DFT results

Mg3Pd2 (P-3m1, trigonal) by DFT (PBEsol) → formation energy from the elements -0.51 eV/atom
Pt2ZrCa (P4/mmm, tetragonal) by SevenNet-l3i5 (machine-learned potential) → Voigt–Reuss–Hill shear modulus 32.61 GPa, VRH-averaged elastic modulus E 88.46 GPa, C11 149.9 GPa, C12 84.10 GPa, C13 73.84 GPa, C33 161.1 GPa
AlCuYCa (F-43m, cubic) by HSEsol → lowest zone-center optical phonon frequency (negative if imaginary) 69.56 1/cm
ZrTaRu2 (Fm-3m) by SCAN → atomic volume 16.3 Å3/atom
tetragonal SiS2 (I-42d, tetragonal), under uniaxial strain of +1.5% in the [110] direction by DFT (r2SCAN) → atomic volume 22.5 Å3/atom; vs measured: unstrained SiS2 (I-42d): volume = 21.34 Å³/atom (diffraction)
InMnCo2 (Fm-3m, cubic) by WC → net magnetization 1.12 μ_B/atom
MoCr3Nb2 (R-3m, rhombohedral) by SevenNet-0 (machine-learned potential) → isotropic aggregate VS 2.143 km s⁻¹, θD from the mean sound velocity 294.8 K
In2BNSb2 (Cm, monoclinic) by DFT (r2SCAN) → atomic volume 22.0 Å3/atom
GaPt2Ca2 (C2/m, monoclinic) by DFT (r2SCAN) → unit-cell edge length a 7.050 Å, cell length b 8.870 Å, c-axis lattice parameter 4.199 Å, theoretical density 8.495 g/cm^3, average nearest-neighbour interatomic distance 2.751 Å, mean Ca–neighbor distance (15 nearest neighbors) 3.329 Å
RuCo2VTa2 (C2/m, monoclinic) by rVV10 → DOS within ~0.2 eV of EF 1.064 states/eV per atom
rhombohedral LaAlO3 (R-3c), -4.5% biaxial strain in the (0001) plane by DFT (r2SCAN) → strain-induced change in total energy 70.36 meV atom⁻¹, direction-averaged in-plane stress σip (positive for tension) -25.27 GPa
SiGe (Imm2, orthorhombic), (001)-plane biaxial strain: -2.4% by DFT (r2SCAN) → strain-induced change in total energy 13.97 meV atom⁻¹, direction-averaged in-plane stress σip (positive for tension) -4.128 GPa
BaSiF6 (R-3m) by PBEsol+D3(BJ) → computed minimum direct band gap 7.535 eV
tetragonal FeSi2, (001)-plane biaxial strain: -1.6% by DFT (PBEsol) (remark: without LO-TO splitting) → highest optical phonon frequency at Γ 554 1/cm
TiSi4C5 (I-4, tetragonal) by GFN1-xTB (tight binding) (remark: without LO-TO splitting) → highest optical phonon frequency at Γ 737 1/cm
Cu2B2S3Se (C2, monoclinic), (001)-plane biaxial strain: +2% by DFT (r2SCAN) → strain-induced change in total energy 7.579 meV atom⁻¹, direction-averaged in-plane stress σip (positive for tension) 4.045 GPa